r2SCAN+rVV10 run on monoclinic Hg2Sn2Sb3P in No. 5 finished: net magnetization = 0.00 μB per atom
r2SCAN+rVV10 run on C15 RbBi2 finished: net magnetization = 0.00 μB per atom
DFT (r2SCAN) run on tetragonal Pd3P in No. 82 finished: net magnetization = 0.00 μB per atom
hybrid DFT (HSE06) run on monoclinic Ca11Al14O32 in No. 5 finished: calculated minimum direct band gap = 4.92 eV, crystal density = 2.56 g/cc, signed distance to the hull of all other phases (positive above) = -4 meV atom⁻¹
r2SCAN+rVV10 run on tetragonal BeSiP2 in No. 122 finished: modulus of rigidity (G) = 76 GPa, E = 183 GPa
r2SCAN+U, Reuss's bound at 300 K run on orthorhombic MgV2O5 in No. 63 finished: bulk modulus at 300 K (Reuss average, r2SCAN+U) = 104.8 GPa
r2SCAN+rVV10 run on monoclinic Zn5In2Te8 in No. 5, (140)-oriented surface finished: E_surf = 0.49 J m⁻²
HSE06+D3 run on orthorhombic Na2NiO2 in No. 36 finished: net magnetization = 0.00 μB per atom
DFT (r2SCAN) run on orthorhombic Cu2GeTeSe2 in No. 44 finished: crystal density = 5.79 g/cc, signed distance to the hull of all other phases (positive above) = 11 meV atom⁻¹, cohesive energy = 3.40 eV per atom, total DOS at the Fermi energy = 0.03 per eV per atom
hybrid DFT (HSE06) run on monoclinic Ba2Ir3O8 in No. 12 finished: calculated VBM–CBM gap = 1.39 eV
r2SCAN+rVV10 run on zinc telluride (remark: without LO-TO splitting) finished: highest Γ-point phonon frequency = 181 cm⁻¹; vs observed: highest zone-centre phonon = 177 cm⁻¹ (zinc blende, single crystal, 300 K, off-resonance Raman)
DFT (r2SCAN) run on WMo3 in Ibam, (010) surface (remark: perhaps lowered by a distortion) finished: E_surf = 2.60 J m⁻²
HSE06 with spin-orbit coupling run on AgZnGaTe3 in Cm finished: calculated VBM–CBM gap = 0.82 eV
DFT (r2SCAN) run on TiAl2Si in I4/mmm finished: crystal density = 3.63 g/cc, signed distance to the hull of all other phases (positive above) = 30 meV atom⁻¹, total DOS at the Fermi energy = 0.45 per eV per atom
r2SCAN+rVV10 run on orthorhombic Ba2CuO3 in No. 71 finished: modulus of rigidity (G) = 42 GPa, E = 110 GPa
Boltzmann equation in r2SCAN run on orthorhombic Y3AlO6 in No. 36 finished: relative coherence contribution to the lattice thermal conductivity at 300 K (BTE, r2SCAN) = 8.43 %, lowest principal lattice thermal conductivity at 300 K from the phonon Boltzmann equation with r2SCAN force constants = 4.03 W/m·K, r2SCAN Boltzmann-equation mean phonon linewidth relative to frequency at 300 K = 1.81 %, isotropic average of the lattice thermal conductivity tensor at 300 K (Boltzmann transport, r2SCAN meta-GGA) = 5.32 W/m·K
DFT (r2SCAN) run on LaBiO3 in R3c finished: crystal density = 7.68 g/cc, signed distance to the hull of all other phases (positive above) = 83 meV atom⁻¹, cohesive energy = 5.40 eV per atom
r2SCAN+rVV10 run on LiCd2InTe4 in I-42m finished: κL along a at 300 K (BTE, r2SCAN) = 3.48 W/m·K, κL along b at 300 K (r2SCAN, phonon BTE) = 3.48 W/m·K, c-axis lattice thermal conductivity at 300 K from the Boltzmann transport equation with r2SCAN = 3.65 W/m·K, phonon MFP at 50% of cumulative κL at 300 K from the Boltzmann transport equation with r2SCAN = 126.8 nm, mean κ_lat at 300 K with no phonon–isotope scattering (r2SCAN phonon BTE) = 3.58 W/m·K, fractional four-phonon contribution to the inverse lifetime of heat-carrying phonons at 300 K from Boltzmann transport theory at the r2SCAN level = 26.8 %
DFT (r2SCAN) run on monoclinic ZnZrNb2O8 in No. 15, temperature: 300 finished: lattice thermal conductivity along the most conductive direction at 300 K (BTE, r2SCAN) = 3.24 W/m·K, mean κ_lat at 300 K with no phonon–isotope scattering (r2SCAN phonon BTE) = 2.51 W/m·K, fractional four-phonon contribution to the inverse lifetime of heat-carrying phonons at 300 K from Boltzmann transport theory at the r2SCAN level = 9.0 %, phonon MFP at 50% of cumulative κL at 300 K from the Boltzmann transport equation with r2SCAN = 4.2 nm, κL along a at 300 K (BTE, r2SCAN) = 2.70 W/m·K, κL along b at 300 K (r2SCAN, phonon BTE) = 1.63 W/m·K
DFT (r2SCAN) run on Pr2Pt4Al3 in Cmce (remark: 4f moments left out) finished: net magnetization = 0.00 μB per atom
DFT (r2SCAN) run on LiSc4Se5S in C2/m finished: bulk modulus B = 63 GPa
r2SCAN+rVV10 run on CrTaO4 in I41md, (100) surface finished: E_surf = 1.39 J m⁻²
r2SCAN+rVV10 run on hexagonal Hf3Se2 in No. 194, (0001)-oriented surface finished: E_surf = 1.61 J m⁻²
PBE0 run on Ag7Zr6F31 in R-3 finished: ε∞ = 2.69, minimum optical phonon frequency at q = 0 = -117 cm⁻¹, highest zone-centre phonon wavenumber with the longitudinal-optical (LO) correction = 597 cm⁻¹